{"formula": "Al₄PAsSb₂", "sg": "Cm", "case": "+3% uniaxial strain along [001]", "xc": "DFT-HSE06", "volume [Å³ per atom]": 25.6}
{"formula": "Mn₂LuSi₂", "sg": "I4/mmm", "xc": "PBEsol+DMFT", "calculated band-gap energy [eV]": 0.00}
{"formula": "CuRh2Se4", "sg": "Fd-3m", "case": "-2.25% biaxial strain in the (100) plane", "xc": "MACE-MPA-0 (machine-learned potential)", "E_strained − E_unstrained [meV/atom]": 8.368, "mean in-plane normal stress in the tension-positive convention [GPa]": -2.994}
{"formula": "Fe₆Pd", "sg": "C2/m", "xc": "DFT-r2SCAN", "density of states within about 0.2 eV of the Fermi energy [states/eV per atom]": 0.554, "spin polarisation in the vicinity of the Fermi level [%]": -54.93, "largest atomic spin magnetic moment [μ_B]": 2.914}
{"formula": "Sr3Pb5O8", "sg": "I4mm", "xc": "DFT-r2SCAN", "threshold energy for strong absorption (10 per micrometer) [eV]": 2.656, "reflectivity at 589 nm [%]": 21.13, "n(589 nm)": 2.701, "extinction coefficient at 589 nm": 0.000, "n(193 nm)": 1.621, "extinction coefficient at 193 nm": 1.508}
{"formula": "Ti3Si4C7", "sg": "R3m", "xc": "BEEF-vdW", "threshold energy for strong absorption (10 per micrometer) [eV]": 1.340, "reflectivity at 589 nm [%]": 36.56, "n(589 nm)": 3.865, "extinction coefficient at 589 nm": 0.838, "n(193 nm)": 2.546, "extinction coefficient at 193 nm": 2.040}
{"formula": "C7H5IO2", "sg": "P21", "case": "at 1.5 GPa", "xc": "r2SCAN+D3(BJ)", "remark": "without LO-TO splitting", "highest-frequency Γ mode without LO–TO splitting [1/cm]": 3217}
{"formula": "Na2PtC6N6", "sg": "P-31m", "xc": "r2SCANh", "calculated band-gap energy [eV]": 6.89}
{"formula": "Ga4Si3GeO14", "sg": "R-3m", "xc": "GW (G0W0 from PBE)", "calculated minimum direct energy gap [eV]": 4.175, "optical transition energy (median) [eV]": 12.36}
{"formula": "MnTaSe₅", "sg": "P2₁/m", "case": "+1.5% uniaxial strain along [010]", "xc": "rVV10", "remark": "not the ground state", "density of states within about 0.4 eV of the Fermi energy [states/eV per atom]": 0.402, "spin polarisation in the vicinity of the Fermi level [%]": 24.24, "largest atomic spin magnetic moment [μ_B]": 3.460, "E_strained − E_unstrained [meV/atom]": 1.671, "stress along the uniaxial loading direction (positive for tension) [GPa]": 1.570}
{"formula": "In₂CdCu₂Se₅", "sg": "Cm", "case": "+1.6% biaxial strain in the (001) plane, other dimensions held", "xc": "DFT-r2SCAN", "E_strained − E_unstrained [meV/atom]": 5.056, "mean in-plane normal stress in the tension-positive convention [GPa]": 1.919}
{"formula": "MgGeO3", "sg": "P21/m", "case": "at 1 GPa", "xc": "HSE06+D3", "calculated minimum direct energy gap [eV]": 5.378, "measured": "MgGeO3 (Pbca) at ambient pressure: optical gap 5.68 eV (polycrystal, 295 K, diffuse reflectance)"}
{"formula": "NbVCrN₃", "sg": "I4mm", "xc": "DFT-r2SCAN", "total magnetic moment per atom [μ_B/atom]": 0.70}
{"formula": "CdLi₂SiTe₄", "sg": "I4̄2m", "xc": "PET-MAD-S 1.6 (machine-learned potential)", "bulk elastic modulus [GPa]": 29}
{"formula": "Al₂LuLaO₆", "sg": "P4/mmm", "case": "at 3 GPa", "xc": "TPSS", "volume [Å³ per atom]": 10.1}
{"formula": "AgCa₂LiP₂", "sg": "P6̄m2", "xc": "DFT-PBEsol", "Debye temperature derived from elastic moduli [K]": 409.8}